First-principles data

At the GGA-PBE level, K5LiSe3 (space group P-62m) (remark: without LO-TO splitting) shows a top zone-centre optical mode of 378 cm-1.
According to r²SCAN, magnesium hafnate (MgHfO3) (space group Pm-3m, #221) (remark: without LO-TO splitting) has a top zone-centre optical mode of 678 cm-1.
According to MACE-MPA-0+D3(BJ) (machine-learned potential), BaBrI (space group F-43m, #216) (under 4 GPa) (remark: without LO-TO splitting) has a top zone-centre optical mode of 113 cm-1.
According to GGA-PBEsol, cubic cesium silver antimony chloride (ε_biax = +2% in the (110) plane, all other strains zero) (remark: without LO-TO splitting) has a top zone-centre optical mode of 252 cm-1. As measured, unstrained Cs2AgSbCl6 (Fm-3m) has a highest zone-centre phonon of 288 cm⁻¹ (powder, Raman).
According to GGA-PBEsol, ZnTe (space group F-43m) (+3% biaxial strain in the (001) plane) (remark: without LO-TO splitting) has a top zone-centre optical mode of 178 cm-1. Experiment gives unstrained ZnTe (zinc blende, F-43m) a highest zone-centre phonon of 177 cm⁻¹ (single crystal, 300 K, off-resonance Raman).
At the MACE-MPA-0 (machine-learned potential) level, LiFe6Ge3Si (space group R3m) (remark: without LO-TO splitting) shows a top zone-centre optical mode of 462 cm-1.
At the MACE-MPA-0 (machine-learned potential) level, Zn2STe (space group R3m, #160) (remark: without LO-TO splitting) shows a top zone-centre optical mode of 260 cm-1.
At the LDA level, GeSiS2Se2 (space group C2, #5) ([001] axis strained by +1%, remaining dimensions unchanged) (remark: without LO-TO splitting) shows a top zone-centre optical mode of 513 cm-1.
At the GGA-PBEsol level, YRbF4 (space group R-3m, #166) (keeping the KYF4 lattice) (remark: without LO-TO splitting) shows a top zone-centre optical mode of 486 cm-1.
According to PET-MAD-S 1.6 (machine-learned potential), VZr2N3 (space group P-6m2, #187) (remark: without LO-TO splitting) has a top zone-centre optical mode of 628 cm-1.
According to SevenNet-0 (machine-learned potential), W2GeSi3 (space group Cmmm, #65) (uniaxially strained by -3% along [100]) (remark: without LO-TO splitting) has a top zone-centre optical mode of 345 cm-1.
At the rev-vdW-DF2 level, tetradymite-type Sb2SeTe2 (remark: without LO-TO splitting) shows a top zone-centre optical mode of 173 cm-1. In the lab, it shows a highest zone-centre phonon of 168 cm⁻¹ (rhombohedral tetradymite-type, 300 K, polarised micro-Raman).
At the PBE+D3(BJ) level, AlCuF4 (space group Cmmm, #65) (under 1 GPa) (remark: without LO-TO splitting) shows a top zone-centre optical mode of 647 cm-1.
At the rev-vdW-DF2 level, boron nitride (BN) (space group Fmm2, #42) (uniaxially strained by -1% along [001]) (remark: without LO-TO splitting) shows a top zone-centre optical mode of 1370 cm-1. Experiment gives unstrained BN (hexagonal, AA' stacking, P63/mmc) a highest zone-centre phonon of 1366 cm⁻¹ (Raman spectroscopy).
According to PET-OMat-S (machine-learned potential), NiCoTaSi2 (space group I-4m2, #119) (remark: without LO-TO splitting) has a top zone-centre optical mode of 541 cm-1.
At the r²SCAN level, a nanosheet of MoWS2Se2 (remark: without LO-TO splitting) shows a top zone-centre optical mode of 409 cm-1.
According to GGA-PBEsol, FeCo (space group Pm-3m) (remark: without LO-TO splitting) has a top zone-centre optical mode of 249 cm-1.
At the GGA-PBE level, NbVLi2O6 (space group R-3, #148) (remark: without LO-TO splitting) shows a top zone-centre optical mode of 839 cm-1.
At the PET-OMAD-S+D3(BJ) (machine-learned potential) level, MgSbSe3 (space group R-3, #148) (remark: without LO-TO splitting) shows a top zone-centre optical mode of 269 cm-1.
At the MACE-MPA-0 (machine-learned potential) level, ZrSiN2O (space group Cc, #9) (remark: without LO-TO splitting) shows a top zone-centre optical mode of 833 cm-1.
According to GGA-PBEsol, Ru2YP2 (space group I4/mmm, #139) (remark: without LO-TO splitting) has a top zone-centre optical mode of 433 cm-1.
At the GFN1-xTB (tight binding) level, CGeSi14 (space group P-4m2) (remark: without LO-TO splitting) shows a top zone-centre optical mode of 477 cm-1.
According to MS2, RuReV2 (space group Fm-3m, #225) (remark: without LO-TO splitting) has a top zone-centre optical mode of 334 cm-1.
According to PET-OMAD-S (machine-learned potential), SnMoO4F2 (space group Pmmm) (remark: without LO-TO splitting) has a top zone-centre optical mode of 926 cm-1.